Simulation summary

compound & symmetry & theory & atomic volume [Å³ per atom] & observed \\
\hline
Ca2CrO4 & Pna21, No. 33 & r2SCAN+U & 12.8 & - \\
Er2Co2Sn & Cmmm, No. 65 & DFT (r2SCAN) & 20.1 & - \\
BiScSe3 & P21/m & DFT (r2SCAN) & 28.1 & - \\
Cd3TeS2 & Fdd2, No. 43 & r2SCAN+rVV10 & 27.9 & - \\
Sr8Cr7MoO32 & P1, No. 1 & DFT (r2SCAN) & 14.5 & - \\
In17Al6O33(BO3) & P1, No. 1 & DFT (r2SCAN) & 11.7 & - \\
Ba3Ag4Cd4 & Immm, No. 71 & DFT (r2SCAN) & 29.5 & - \\
Ta3MoCo2 & Fmm2, No. 42 & DFT (r2SCAN) & 14.9 & - \\
NaInS2 & R-3m, No. 166 & r2SCAN+rVV10 & 20.7 & volume 20.76 Å³/atom (diffraction) \\
ZrNbSb & I4/mmm & DFT-PBEsol & 20.6 & - \\
Bi2FeO6 & P42/mnm, No. 136 & r2SCAN+U & 13.1 & - \\
Ti4O5 & I4/m, No. 87 & DFT-PBEsol & 9.8 & - \\